We ran rev-vdW-DF2 on Sb4Sc3BiSe6Te6 [Pm] and found that its energy of formation is -0.69 eV/atom.
When the (110) surface of ScCu2Al [Fm-3m] (8.7 Å film) is calculated with r²SCAN, the work function is 3.90 eV.
When the neutral Ti_Ir defect in TiIrSi [Pnma] (relative to the pure elements, supercell of 24 atoms) is calculated with BLYP (remark: doubtful: it includes the strain energy of another functional's geometry), the defect formation energy is 1.54 eV.
We ran PET-OMat-S (machine-learned potential) on the neutral V_Se defect (site 1 of 2) in a sheet of ReSeTe (relative to the pure elements, supercell of 36 atoms) and found that its defect formation energy is 2.71 eV.
When P substituting for Te (site 5 of 5) in Zn8Se3Te5 [P3m1] (1 in 15) is calculated with r²SCAN, the substitution energy is 1.11 eV.
We ran r²SCAN on the neutral V_Se defect in Fr2CdSe2 [Ibam] (30-atom host supercell) and found that its computed widest gap near the Fermi level is 1.402 eV and its computed gap between filled and empty levels is 1.402 eV.
When the neutral H_i defect in Si11C3 [Cm] (42-atom host supercell, C-rich regime) is calculated with GGA-PBEsol, the defect formation energy is 0.17 eV.
When tetragonal barium molybdate(VI) is calculated with HSE, the computed widest gap near the Fermi level is 5.733 eV and the computed gap between filled and empty levels is 5.733 eV. Experiment gives it an optical gap of 4.43 eV (at an unstated temperature, by optical absorption, on a single crystal).
We ran LDA on a Ba2PdGa2(001) slab [C2/m] (slab thickness = 10.6 Å) and found that its work function is 1.89 eV.
When YCoGe2 [Cmcm] is calculated with optB86b-vdW (remark: doubtful: it includes the strain energy of another functional's geometry), the energy of formation is -0.68 eV/atom.
When the neutral V_Al defect in TiFe3Al2 [P4/mmm] (24-atom host supercell) is calculated with GGA-PBEsol, the mean outward shift of the defect site's first shell of neighbours is -0.173 Å and the largest shift of a host atom is 0.274 Å.
When a two-dimensional crystal of lutetium oxide bromide [R-3m] (1L) is calculated with r2SCAN+D3(BJ), the cleavage energy is 0.26 J/m2.
When MgNb2S4 [Pnnm] is calculated with HSE, the computed widest gap near the Fermi level is 0.929 eV and the computed gap between filled and empty levels is 0.929 eV.
We ran HSE on a Ta5Pd(110) slab [P4/mmm] (slab thickness = 9.3 Å) and found that its density of states within about 0.2 eV of the Fermi level is 0.691 states/eV per atom.
When Rh3Cu4Ni [Cmmm] is calculated with PBEsol+DMFT, the largest lasting moment of a d shell in the paramagnet is 0.412 μB, the largest instantaneous moment of a d shell is 1.237 μB and the mass enhancement of the quasiparticles is 1.428.
We ran r²SCAN on ScZrS3 [P-6c2] and found that its density of states within about 0.4 eV of the Fermi level is 0.258 states/eV per atom, its shear modulus (Hill average) is 39.48 GPa, its Young's modulus (Hill average) is 93.22 GPa, its elastic constant C11 is 80.72 GPa, its elastic constant C12 is 27.07 GPa and its elastic constant C13 is 17.62 GPa.
When the neutral Xe_i defect in Ga2AlTe3 [C2/m] (relative to the pure elements, supercell of 36 atoms) is calculated with r2SCAN+D3(BJ), the defect formation energy is 3.70 eV.
We ran PBEsol+DMFT on LaYMn4Si4 [P4/mmm] and found that its largest lasting moment of a d shell in the paramagnet is 2.170 μB and its largest instantaneous moment of a d shell is 2.765 μB.
We ran vdW-DF3-opt2 on the neutral V_Al defect in Ca5Zn2Al [Fmmm] (32-atom host supercell) and found that its density of states within about 0.4 eV of the Fermi level is 0.937 states/eV per atom.
When Bi substituting for Ge (site 2 of 2) in La5Ge2Te [Fmmm] (1 in 8) is calculated with r²SCAN, the substitution energy is 0.08 eV.
When the (100) surface of HfRuPtSi2 [I-4m2] (3.9 Å film) is calculated with HISS+SOC, the computed band gap is 0.00 eV.
We ran rev-vdW-DF2 on ordered Sn0.75Ge0.25SeS [P1] and found that its volume is 28.5 Å³/atom.
We ran HSE on a (0001) slab of CrAl3 (around 9 angstroms thick, outermost aluminum swapped out for indium) and found that its density of states within about 0.2 eV of the Fermi level is 0.330 states/eV per atom, its spin polarisation near the Fermi level is -29.00 % and its largest spin moment on one atom is 3.668 μB.
When a cubic zinc telluride(110) slab (slab thickness = 4.3 Å) is calculated with optB86b-vdW, the computed smallest direct gap is 2.293 eV. Experiment gives bulk ZnTe (cubic, F-43m) a band gap of 2.26 eV (300 K).